First-principles data

1. Ag2HgGeTe4 (space group I-42m), temperature: 300: Boltzmann equation in r2SCAN+rVV10 average frequency-normalised phonon broadening at room temperature from r2SCAN including dispersion interactions 7.0 %, coherence fraction κC/(κP + κC) at room temperature in vdW-corrected r2SCAN 18.62 %
2. theta-Al2Cu: r2SCAN meta-GGA K0 114 GPa; vs measured: bulk modulus = 117 GPa (powder, equation of state fit)
3. Nb4Li2O11 (space group C2/c): r2SCANh (remark: without LO-TO splitting) highest-frequency Γ mode without LO–TO splitting 883 cm⁻¹
4. Al2Ge2O7 (space group C2/c), temperature: 300, mass of: O, mass: 73.0: Boltzmann equation in the hybrid HSE06, with O's mass set to 73 direction-averaged lattice thermal conductivity κ_lat at room temperature from the HSE06 phonon BTE with one element's atomic mass altered 6.56 W/mK, maximum directional κ_lat at room temperature from the phonon BTE with HSE06 force constants and an artificial mass for one element 7.06 W/mK, smallest eigenvalue of κ_lat (HSE06, phonon BTE, T = 300 K, one element's mass altered) 6.07 W/mK, lattice thermal conductivity anisotropy ratio κ_max/κ_min at room temperature (BTE, HSE06, one element's mass changed) 1.16, average κL without isotope scattering at room temperature (HSE06 BTE, one element's mass modified) 6.60 W/mK, HSE06-BTE average phonon linewidth normalized by frequency at room temperature with mass substitution on one element 1.12 %
5. MgB2O4 (space group C2/c): DFT-LDA K0 177 GPa
6. SnCu2BaSe4 (space group Ama2): Boltzmann equation in r2SCAN+rVV10 wave-like tunneling fraction of the lattice thermal conductivity at room temperature from the Boltzmann transport equation with r2SCAN 12.00 %, κph anisotropy ratio (max/min, 300 K, r2SCAN-BTE) 1.43, lowest principal lattice thermal conductivity at room temperature from the phonon Boltzmann equation with r2SCAN force constants 1.08 W/mK, mean fractional phonon linewidth at room temperature from r²SCAN Boltzmann transport calculations 4.60 %, r2SCAN BTE lattice thermal conductivity at room temperature, averaged over x, y and z 1.32 W/mK, mean phonon thermal conductivity κph at room temperature and 20 nm grain size calculated using r2SCAN with van der Waals corrections 0.577 W/mK
7. Ag2SO3 (space group P21/c): r2SCAN+rVV10 modulus of rigidity 13 GPa, E 37 GPa
8. alpha-Ti3O5: r2SCAN meta-GGA net spin moment 0.25 μ_B/atom
9. CuPd7 (space group Fm-3m), (110) slab: r2SCAN meta-GGA work function Φ 4.79 eV
10. ZnCdHg2S4 (space group I-42m), (001) slab: r2SCAN+rVV10 E_surf 0.37 J m-2
11. AlTc (space group P4/nmm): r2SCAN meta-GGA net spin moment 0.00 μ_B/atom
12. In2RhY (space group Cmcm), NM calculation: r2SCAN+rVV10 E_form -0.73 eV per atom
13. Lu6UO12 (space group R-3): Boltzmann equation in r2SCAN wave-like tunneling fraction of the lattice thermal conductivity at room temperature from the Boltzmann transport equation with r2SCAN 8.65 %, r2SCAN anisotropy ratio (max/min) of the lattice thermal conductivity κL at room temperature 1.37, κ_lat along the lowest-conductivity axis (T = 300 K, r²SCAN) 4.58 W/mK, r2SCAN average phonon linewidth-to-frequency ratio at room temperature 2.1 %
14. Mo2YLiO8 (space group P-1): HSE06 hybrid DFT calculated energy gap 4.94 eV
15. Fe3Co7 (space group P4/mmm): r2SCAN+rVV10 maximum local magnetic moment 3.05 μB, saturation magnetisation μ_0M_s 2.28 T, abs((N_↑ − N_↓)/(N_↑ + N_↓)) at EF 51 %, energy of the lowest non-ferromagnetic order relative to the ferromagnetic state 124 meV per magnetic atom; vs measured: Fe3Co7 (Im-3m): saturation magnetisation = 1.933 T (298 K)
16. La2O (space group P4/mmm): Meep, on r2SCAN wire-grid PER at 365 nm 13.3 dB, optical transmission through the wire-grid polarizer (WGP) at 365 nm 57 %